Computed values

LDA gives CoMo [P4/mmm] a total magnetic moment per atom of 0.62 Bohr magnetons per atom.
GFN1-xTB (tight binding) gives β-Sn ((001) in-plane biaxial strain of +3%) an energy difference ΔE with respect to the unstrained lattice of 30.67 meV/atom and a direction-averaged in-plane stress σ_ip (positive for tension) of 6.729 GPa.
PBE predicts that ordered Hf0.5Zr0.5O2 [Pc] (uniaxial strain ε = +2% along [010]) has a distance from Zr to its farthest first-shell neighbor of 2.299 Å.
PBE predicts that BiO3Ti [R3m] has a formation energy of -2.00 eV per atom.
RPBE gives YSc2N3 [P-3m1] (-4.5% biaxial strain in the (0001) plane) a DOS near E_F (about ±0.2 eV) of 0.036 states/eV per atom.
PET-OMat-S (machine-learned potential) gives CrN5Ti2Zr2 [Immm] a volume of 10.7 Å^3/atom.
PBE gives EuZn2Ge2 [P4/nmm] (+3% shear strain between [110] and [001]) a maximum atom-resolved spin moment of 6.557 μB, an energy difference ΔE with respect to the unstrained lattice of 1.886 meV/atom and a shear stress of 1.014 GPa.
PBEsol gives AlCo [P213] an a-axis length of 4.545 Å, a ρ of 6.080 g cm⁻³, a mean nearest-neighbour distance of 2.360 Å, a minimum first-shell coordination distance d_min of Al of 2.360 Å and a distance from Al to its farthest first-shell neighbor of 2.811 Å. In the lab, AlCo (Pm-3m) shows a density of 6.04 g/cm³ (given as specific gravity).
PBEsol gives CdZnSSe [Cm] a mean distance between the zinc site and the 4 closest atoms of 2.431 Å.
PBEsol predicts that a sheet of W2SSe3 (+1% uniaxial strain in its plane, at right angles to a shortest lattice vector) (remark: doubtful) has a VBM depth below vacuum of 5.11 eV.
r2SCAN predicts that GaInPSb [Pmm2] ((010) in-plane biaxial strain of +1.6%) (remark: doubtful: the gap is so narrow that the bands may be crossed or inverted) has a calculated lowest direct bandgap of 0.033 eV.
PBE gives C2InNb [P63mc] a hole eff. mass (directional harmonic avg.) of 0.658 m_0.
PBE predicts that CdMgO4Zn2 [Pm] (remark: doubtful) has a hole eff. mass (directional harmonic avg.) of 0.475 m_0.
PBEsol predicts that CoTe2Zn [P-3m1] (uniaxial strain ε = +1.5% along [11-20]) has a mean transverse normal strain of -0.548 %.
PBE+D3(BJ) gives a sheet of W2Mo2STe7 (+2.25% biaxial strain in its plane) a DOS near E_F (about ±0.2 eV) of 0.297 states/eV per atom, an energy difference ΔE with respect to the unstrained lattice of 11.06 meV/atom and a mean in-plane 2D stress (positive = tensile) of 4.498 N/m.
PBEsol gives Ca2TiSiO6 [P4/mmm] (+1% uniaxial strain along [110]) a volume of 10.4 Å^3/atom. In the lab, unstrained Ca2TiSiO6 (Fm-3m) shows a volume of 10.17 Å³/atom (diffraction).
MACE-MPA-0 (machine-learned potential) gives Ag6InSn [P4/mmm] a C44 of 23.49 GPa, a Poisson's ratio from the Hill-averaged bulk and shear moduli of 0.384, a speed of sound (longitudinal, polycrystalline) of 3.068 km/s, a polycrystalline transverse sound velocity of 1.330 km/s and a θ_D from elastic constants of 166.8 K.
PBE gives Ag2BaTe4Zr [Cmm2] (uniaxial strain ε = +2% along [100]) an energy difference ΔE with respect to the unstrained lattice of 1.145 meV/atom and a uniaxial stress (+ tensile, − compressive) of 0.517 GPa.
optB88-vdW gives TiReSi [P-62m] (+3% uniaxial strain along [0001], other dimensions held) a DOS near E_F (about ±0.2 eV) of 0.271 states/eV per atom, an energy difference ΔE with respect to the unstrained lattice of 12.38 meV/atom and a uniaxial stress (+ tensile, − compressive) of 8.833 GPa.
PBEsol gives KLaO6Zr2 [Pmm2] a volume of 14.0 Å^3/atom.
r2SCAN predicts that O5TiW [Pm] ((001) in-plane biaxial strain of +2%) has a calculated lowest direct bandgap of 1.775 eV.
PET-OMat-S (machine-learned potential) predicts that Al6N8SiZn [Pm] ((010) in-plane biaxial strain of -1.5%) has an energy difference ΔE with respect to the unstrained lattice of 5.513 meV/atom and a direction-averaged in-plane stress σ_ip (positive for tension) of -5.625 GPa.
HSE06 gives MnNiP2S6 [C2] a calculated bandgap of 2.29 eV.
SevenNet-l3i5 (machine-learned potential) predicts that AlCMn3 [Pm-3m] (at 10 gigapascals) has a volume of 10.6 Å^3/atom.
PBEsol gives WZ AsIn ((0001) in-plane biaxial strain of -2%) a minimum optical phonon frequency ω_min at the Γ point (imaginary modes negative) of 35.83 cm-1.
PBEsol gives Cr2MnP3 [P-3m1] (remark: doubtful) a total magnetic moment per atom of 0.20 Bohr magnetons per atom.
LDA predicts that GeBi3SbTe7 [P3m1] (+2.4% biaxial strain in the (0001) plane, other dimensions held) has a calculated bandgap of 0.40 eV.
rev-vdW-DF2 gives Hf3SSe5 [R3] ((0001) biaxial strain, ε_∥ = +1%, ε_⊥ = 0) a calculated lowest direct bandgap of 1.240 eV.
PBE predicts that ordered AlP0.5As0.5 [P213] has a minimum optical phonon frequency ω_min at the Γ point (imaginary modes negative) of 92.75 cm-1 and a birefringence n_∥ − n_⊥ relative to the optic axis of 0.000.
r2SCAN predicts that Ga2Ni2ScTa [Pmc21] has a formation energy of -0.50 eV per atom.
PBE gives Hg3MgSe8Sn2 [C2] (remark: doubtful) a hole eff. mass (directional harmonic avg.) of 0.183 m_0.
PET-MAD-S 1.6 (machine-learned potential) predicts that AuCl3CsCu [Ama2] (uniaxial strain ε = +1.6% along [100]) has a volume of 29.0 Å^3/atom.